DFT results

Compound, Space group, System, Functional, Remark, Average volume per atom [Å³/atom], measured
YPtNi, Imma, -, SG4, -, 16.5, -
BeCa₂O₃, Imm2, -, r2SCAN+D3(BJ)-ATM, -, 11.4, -
BaGa₂Sb, P4mm, -, HISS, -, 30.0, -
TiSi₂C₃, P3m1, -3% axial strain in the [0001] direction, PET-OMat-S (machine-learned potential), -, 11.2, -
ZnTe (zinc telluride), P6₄22, -2.4% equibiaxial strain in (112̄0), SevenNet-0+D3(BJ) (machine-learned potential), -, 24.8, unstrained ZnTe (F-43m): volume = 28.08 Å³/atom (diffraction)
HfNb₂RuN₄, P3m1, -, GGA-PBEsol, -, 10.8, -
RaNaSF, P4/nmm, -, r²SCAN, -, 23.9, -
TiSnSe₄, C2/m, +2.4% equibiaxial strain in (100), r2SCAN+D3(BJ), -, 24.7, -
ordered Mg₀.₄Hg₀.₂Zn₀.₄Te, R3m, -, GGA-PBEsol, -, 31.4, -
CaAu₂Si₂, I4/mmm, -, HSE, -, 18.9, volume = 18.70 Å³/atom (diffraction)
HfZr3V4Sn4, Amm2, -, HSE03, "doubtful: the cells may differ in a second way, such as a distortion that only some of them made, so their differences needn't come from the stated change", 19.3, -
ScCuIn, P6₃/mmc, -, r²SCAN, -, 18.7, -
MgFe₂O₃, C2/m, -, PET-OMat-S (machine-learned potential), not the ground state; doubtful, 10.3, -
Nb₄RuAlN₂, P6̄m2, -, r²SCAN, -, 14.0, -
CuO (copper monoxide), P4₂/mmc, -, vdW-DF3-opt2, -, 10.9, CuO (C2/c): volume = 10.13 Å³/atom (diffraction)
MgNbVO₂F₈, Cm, +3.6% axial strain in the [100] direction, r2SCAN+D3(BJ), -, 15.0, -
TiRh₃, R3̄m, -, HSE12s, -, 13.6, TiRh3 (Pm-3m): volume = 13.96 Å³/atom (diffraction)
NbPt₂, I4/mmm, -, HISS+SOC, -, 15.9, NbPt2 (Immm): volume = 15.60 Å³/atom (diffraction)
PdAl₅, I4/mcm, -, r²SCAN, -, 16.8, -
ZrTaPt, P4/nmm, -, AM05, -, 18.5, -
Li2Cu3Ni3, Fmmm, -, GGA-PBEsol, -, 10.8, -
TaZr₂W₂Mo, Amm2, -, PET-OMAD-S (machine-learned potential), -, 17.5, -
NbCu₂, Immm, -, MS-PBEl, -, 13.7, -
CaReF6, R-3, -, r²SCAN, -, 18.5, -
Ba2CaF6, Immm, -, r²SCAN, -, 17.5, -
CaP, C2/m, -, r²SCAN, -, 22.6, -
CaLi₂, Fd3̄m, -, GGA-PBEsol, -, 27.2, volume = 28.94 Å³/atom (diffraction)
Zr₈MgAl, P4/m, -, PET-OMat-S (machine-learned potential), -, 22.3, -
NdInOSe₂, P4/nmm, external pressure of 1.5 GPa, HSE, -, 21.7, -
Sr2PdH4, I4/mmm, -, r²SCAN, -, 15.0, -
BaAs, P6̄2m, -, PET-OMat-S (machine-learned potential), -, 37.0, -
BaIrCuZn, R3m, -, MACE-MPA-0 (machine-learned potential), -, 23.3, -